DFT-PBEsol run on In3Au3Hf2 (Amm2, No. 38) finished: D(E) averaged from about 0.2 eV below to about 0.2 eV above EF = 0.495 states/eV per atom
DFT-PBEsol run on δ3-MoN, -1.5% (0001) biaxial strain finished: cell volume per atom = 10 Å^3/atom [experiment: unstrained MoN (P63mc): volume 10.01 Å³/atom (diffraction)]
LAK run on ilmenite CdSnO3 (R-3) finished: calculated direct band gap = 2.132 eV [experiment: band gap 3.07 eV (ilmenite)]
DFT-PBE run on TaAlO4 (Cmc21, No. 36), +4.5% [001]/[010] shear strain finished: calculated direct band gap = 3.436 eV
DFT (LDA) run on PbZnPdRu (P4mm, No. 99) finished: D(E) averaged from about 0.2 eV below to about 0.2 eV above EF = 0.422 states/eV per atom, mean Fermi velocity ⟨vF⟩ = 4.921 10⁵ m/s
PET-OMat-S (machine-learned potential) run on CrTiC2 (P4/mmm, No. 123) finished: cell volume per atom = 9 Å^3/atom
DFT-r2SCAN run on TiSc2SrO6 (Imm2, No. 44), in the BaSc2TiO6 lattice finished: calculated bandgap = 3.3 eV
DFT-PBE run on A15 AuZr3 (Pm-3n, No. 223), +2% (110) biaxial strain finished: calculated bandgap = 0.0 eV [experiment: unstrained AuZr3 (Pm-3n): band gap 0 eV (a metal, no gap)]
DFT-r2SCAN run on Heusler GaMnCo2 (Fm-3m, No. 225) finished: D(E) averaged from about 0.2 eV below to about 0.2 eV above EF = 0.648 states/eV per atom, mean Fermi velocity ⟨vF⟩ = 2.353 10⁵ m/s, spin polarisation of the electronic states near the Fermi level = 19.82 %, maximum local spin moment = 3.026 μ_B [experiment: ordered moment 3 μB (L21, for Mn)]
PET-OMAD-S (machine-learned potential) run on Au5Ba (P6/mmm, No. 191), +3% uniaxial deformation along [1-100] finished: strain energy = 4.141 meV/atom, tension-positive uniaxial stress = 1.981 GPa
DFT-PBE run on MgB2Ge2 (Pnnm, No. 58) (remark: doubtful: it includes the strain energy of another functional's geometry) finished: formation energy = 0.3 eV atom⁻¹
HSE06@PBE run on Ca2AlTaO6 (P4/mmm) finished: calculated bandgap = 3.6 eV
DFT-PBE run on Hg3Cd3SSe5 (P3m1, No. 156) (remark: doubtful) finished: VRH shear modulus G = 13.24 GPa, VRH Young's modulus = 36.14 GPa, second-order elastic constant C11 = 62.60 GPa, second-order elastic constant C12 = 39.83 GPa, second-order elastic constant C13 = 30.40 GPa, second-order elastic constant C33 = 73.92 GPa
LAK run on GaB5N5P (P3m1, No. 156) finished: D(E) averaged from about 0.4 eV below to about 0.4 eV above EF = 0.246 states/eV per atom
CHGNet 0.3.0 (machine-learned potential) run on CoZnOSe (P3m1) finished: bulk modulus B = 65 GPa
MACE-MPA-0 (machine-learned potential) run on cristobalite-type GaPO4 (C2221, No. 20) finished: cell volume per atom = 16 Å^3/atom [experiment: volume 13.89 Å³/atom (diffraction)]